Computed values

Formula, Symmetry, System, Theory, Computed band gap [eV], observed
PdSe, R-3m, -, HSE, 0.00, PdSe (P42/m): band gap = 0.2 eV (thermal gap)
tetragonal NbHfPb2O6, "P4/mmm, No. 123", "P4/mmm ordering, 67% unlike pairs", PBEsol+DMFT, 0.00, -
trigonal ZnLiNaO2, "P3m1, No. 156", "uniaxially strained by -3.6% along [0001], zero transverse strain", GGA-PBEsol, 1.75, -
CS2, P42/mnm, at 4.5 GPa, rVV10, 1.71, -
orthorhombic Zn5MgO6, "C222, No. 21", under biaxial strain of -0.8% in the (010) plane, revTPSS, 1.00, -
tetragonal TlGaFe6, "P4/mmm, No. 123", under biaxial strain of +1.5% in the (001) plane, r²SCAN, 0.00, -
AlFe2B2 MAB phase, -, sheared by +5.4% between the [100] and [001] axes, PBEsol+DMFT, 0.00, "unstrained AlFe2B2 (Cmmm): band gap = 0 eV (metallic, no gap)"
NCl, F-43m, -, LDA, 0.00, -
rhombohedral ZnSnSi2O6, "R3, No. 146", keeping the SnZnGe2O6 lattice, TM, 2.85, -
GeFBr, C2/m, -, LDA, 2.17, -
monoclinic Ti2TaS2Se4, "Cm, No. 8", "(001)-plane biaxial strain: -1.5%, cell clamped out of plane", r2SCAN+rVV10+SOC, 0.00, -
ReCoIn, I4mm, -, PBEsol+DMFT, 0.00, -
tetragonal PbCdRb2Te4, "I-42m, No. 121", -, evGW@r2SCAN, 0.97, -
orthorhombic Hg6Mg2Sr, "Immm, No. 71", under biaxial strain of +2.4% in the (001) plane, optB88-vdW, 0.00, -
orthorhombic BiAg2SbSe4, "Cmme, No. 67", -, HSE, 0.00, -
monoclinic C6H5NTe3, "P21/m, No. 11", P = 1 GPa, r2SCAN+D3(BJ), 0.00, -